Simulation summary

Formula & Space group & Case & Functional & Remark & Result & expt. \\
\hline
wurtzite Si$_{0.5}$Ge$_{0.5}$ & - & -1.2% strain applied along the [11-20] axis & BLYP & - & energy relative to the unstrained cell 1.462 meV/atom; uniaxial stress, positive in tension -1.665 GPa & - \\
rhombohedral BaSr$_2$P$_2$O$_8$ & R-3m, #166 & (0001) in-plane biaxial strain of +4.5% & SevenNet-l3i5+D3(BJ) (machine-learned potential) & - & volume 14.3 Å³ per atom & - \\
monoclinic ordered In$_{0.375}$Al$_{0.625}$Sb & Cm, #8 & - & BLYP+D3 & - & hole mass (harmonic mean over directions) 0.123 m_e & - \\
rock-salt indium monotelluride & - & -3% strain applied along the [001] axis & PET-OMat-S (machine-learned potential) & - & lowest optical phonon at the zone centre (negative if imaginary) 49.46 cm⁻¹ & - \\
trigonal Hf$_4$Al$_2$CO & P-3m1, #164 & - & MACE-MPA-0 (machine-learned potential) & - & elastic constant C44 97.85 GPa & - \\
CSi7 & Pm & -1.5% uniaxial strain along [100] & DFT-r2SCAN & - & density of states within about 0.2 eV of the Fermi level 0.052 states/eV per atom; energy relative to the unstrained cell 3.309 meV/atom; uniaxial stress, positive in tension -4.098 GPa & - \\
rhombohedral scandium aluminate & R3c, #161 & - & SevenNet-l3i5 (machine-learned potential) & - & bulk modulus 185 GPa & ScAlO3 (orthorhombic perovskite, Pnma): bulk modulus 232 GPa (298 K) \\
Mg4S2SeTe & P3m1 & - & DFT-PBE & - & mean electron mass 0.23 electron masses & - \\
orthorhombic B$_4$NPAs$_2$ & Pmm2, #25 & - & SevenNet-0 (machine-learned potential) & doubtful: it includes the strain energy of another functional's geometry & energy of formation 0.28 eV per atom & - \\
Au2HgSn & P-6m2 & at 0.5 GPa & MACE-MPA-0 (machine-learned potential) & - & volume 23.7 Å³ per atom & - \\
anatase TiO2 & I41/amd & +1% uniaxial strain along [110] & GFN1-xTB (tight binding) & - & calculated smallest direct gap 1.755 eV & unstrained TiO2 (anatase, I41/amd): smallest direct gap 3.5 eV \\
orthorhombic lithium thiogallate & Amm2, #38 & - & DFT-PBEsol & - & mean electron mass 0.24 electron masses & - \\
indium phosphide & - & (001) in-plane biaxial strain of -3% & HSE06@PBE & - & calculated band gap 1.18 eV & unstrained InP (sphalerite, F-43m): band gap 1.35 eV (at Γ) \\
trigonal InBNSb & P3m1, #156 & (0001) in-plane biaxial strain of +2.4% & vdW-DF-C09 & - & volume 18.3 Å³ per atom & - \\
orthorhombic InB$_7$N$_8$ & Cmm2, #35 & - & HSE06@PBE & - & calculated band gap 3.88 eV & - \\
rock-salt vanadium nitride & Fm-3m, #225 & - & DFT-PBE & - & volume 8.7 Å³ per atom & volume 8.79 Å³/atom (diffraction) \\
tetragonal Sr$_2$RuNbO$_6$ & P4/mmm, #123 & +2% strain applied along the [001] axis & DFT-PBEsol & - & mean transverse strain -0.493 % & - \\
orthorhombic Rh$_5$Ni$_3$ & Cmm2, #35 & - & PET-OMat-S (machine-learned potential) & - & shear modulus (Hill average) 109.3 GPa; Young's modulus (Hill average) 281.1 GPa; Poisson's ratio (Hill average) 0.286; longitudinal speed of sound in a polycrystal 5.739 km/s; transverse speed of sound in a polycrystal 3.144 km/s; elastic Debye temperature 444.3 K & - \\
hexagonal LaPt$_3$B & P6/mmm, #191 & - & DFT-PBE & - & volume 17.2 Å³ per atom & - \\
Nb2W3C2N3 & P-6m2 & +2% biaxial strain in the (0001) plane & DFT-r2SCAN & - & strain normal to the (0001) plane -0.788 % & - \\
orthorhombic Mn$_6$Pt$_5$Cu & Pmmm, #47 & (010) in-plane biaxial strain of -1.6% & DFT-PBE & - & longest distance from Pt to its first shell of neighbours 2.993 Å & - \\
fluorite-type SiO2 & Fm-3m & - & DFT-PBE & - & density 4.142 g/cm³; mean distance to the nearest neighbour 1.985 Å; lattice constant a 4.584 Å; shortest distance from Si to another atom 1.985 Å & SiO2 (hexagonal): density 2650 kg/m³ (298 K) \\
Sn3Ge4SeTe6 & Cm & -2% biaxial strain in the (001) plane & DFT-r2SCAN & - & lattice constant a 7.695 Å; lattice constant b 4.194 Å; lattice constant c 25.39 Å; density 6.112 g/cm³; mean distance to the nearest neighbour 2.842 Å; shortest distance from Se to its first shell of neighbours 2.663 Å & - \\
tetragonal PbZnTe$_2$ & P-4m2, #115 & - & PET-OMat-S (machine-learned potential) & - & energy of formation -0.29 eV per atom & - \\